{"compound": "MgScS2", "space_group": "R-3m", "method": "mBEEF", "volume [Å3/atom]": 17.7}
{"compound": "Co2InAg3Au4", "space_group": "Amm2", "method": "HSE", "remark": "not the ground state; doubtful: it includes the strain energy of another functional's geometry", "formation energy [eV/atom]": -0.10}
{"compound": "EuCuSBr", "space_group": "P4/nmm", "method": "GGA-PBEsol", "mass per unit volume [g/cm³]": 6.441, "mean NN distance [Å]": 2.707, "lattice constant a [Å]": 4.581, "unit cell dimension c [Å]": 8.046, "mean Br-site bond distance (CN = 8) [Å]": 3.112}
{"compound": "LiBi4Ta3O14", "space_group": "C2/c", "method": "GGA-PBEsol", "computed minimum direct energy gap [eV]": 3.223, "measured": "band gap 3.5 eV (UV-visible spectra)"}
{"compound": "Ba2ScMoO6", "space_group": "Fm-3m", "method": "r²SCAN", "remark": "doubtful: it includes the strain energy of another functional's geometry", "formation energy [eV/atom]": -3.14}
{"compound": "Ag2SnSbSe4", "space_group": "P2/m", "system": "-2.4% biaxial strain in the (001) plane", "method": "GGA-PBEsol", "volume [Å3/atom]": 22.0}
{"compound": "BiTe", "space_group": "Fm-3m", "system": "+0.75% biaxial strain in the (001) plane", "method": "WC", "density of states within about 0.2 eV of the Fermi energy [states/eV per atom]": 0.773, "average electron speed at the Fermi level [10⁵ m/s]": 11.99, "E_strain [meV atom⁻¹]": 1.479, "half-trace of the in-plane stress tensor (compression negative) [GPa]": 1.031}
{"compound": "TiTaFeCo", "space_group": "F-43m", "system": "-3% biaxial strain in the (001) plane", "method": "GGA-PBEsol", "volume [Å3/atom]": 13.0}
{"compound": "C12H14Ru", "space_group": "P212121", "method": "DFT-LDA", "computed VBM–CBM gap [eV]": 3.01}
{"compound": "MgSn2CdTe4", "space_group": "P2/m", "method": "r²SCAN", "formation energy [eV/atom]": -0.45}
{"compound": "CoPt2Al5", "space_group": "I4/mmm", "method": "MACE-MPA-0 (machine-learned potential)", "formation energy [eV/atom]": -0.55}
{"compound": "Ge3Sn2SeTe4", "space_group": "Imm2", "system": "+1% biaxial strain in the (001) plane", "method": "HSE", "lattice constant a [Å]": 4.256, "length of lattice vector b [Å]": 6.166, "unit cell dimension c [Å]": 22.15, "mass per unit volume [g/cm³]": 5.970, "mean NN distance [Å]": 2.839, "shortest Te–neighbor distance in the first coordination shell [Å]": 2.792}